DFT results

Task: estimate the r2SCAN result for GaHTaTi2 (P4/mmm, No. 123).
Answer: shear modulus 53 GPa and Young's modulus 143 GPa

Q: What does Boltzmann equation in PET-MAD, on a structure that the potential relaxed and DFT didn't give for GeO4Si (I-4, No. 82) (temperature: 300, grain: 20)?
A: The mean lattice thermal conductivity at 300 K by the Boltzmann equation in a learned potential is 14.48 W/(m K), the lattice thermal conductivity in its best direction at 300 K by the Boltzmann equation in a learned potential is 16.14 W/(m K), the lattice thermal conductivity in its worst direction at 300 K by the Boltzmann equation in a learned potential is 11.14 W/(m K), the ratio of the best direction's lattice thermal conductivity to the worst's at 300 K by the Boltzmann equation in a learned potential is 1.45, the mean lattice thermal conductivity with one isotope of each element at 300 K by the Boltzmann equation in a learned potential is 14.64 W/(m K) and the mean width of the phonons, as a share of their frequency, at 300 K by the Boltzmann equation in a learned potential is 1.60 %.

Task: estimate the HSE06 result for alpha-BLiO2.
Answer: calculated band gap 7.5 eV
Measurements on it find an optical gap of 7.56 eV (vacuum-UV transmission cutoff).

Task: estimate the r2SCAN result for Hf4Ir4Pt3Sb7Sc3 (Imm2, No. 44).
Answer: formation energy -1.1 eV per atom

Q: What does r2SCAN, an upper bound give for LiGaTi2O6 (R3)?
A: The depth of the polar well is 37.2 meV per atom and the barrier to reversing the polarisation is 70.2 meV per atom.

Q: What does r2SCAN give for O6Sr2TaTi (Fm-3m, No. 225)?
A: The calculated band gap is 0.0 eV.

Q: What does r2SCAN+rVV10 give for the S3Sn2Th3 (103) surface (I4/mmm, No. 139)?
A: The work function is 4.2 eV.

Q: What does a learned potential, on a structure that the potential relaxed and DFT didn't give for Ba4Cu6ZnGe4P12 (I-43m)?
A: The volume by a learned potential, on a structure that it relaxed and DFT didn't is 19.07 Å³ per atom, the formation energy by a learned potential, on a structure that it relaxed and DFT didn't is -0.441 eV per atom and the energy above rivals by a learned potential, on a structure that it relaxed and DFT didn't is 95 meV per atom.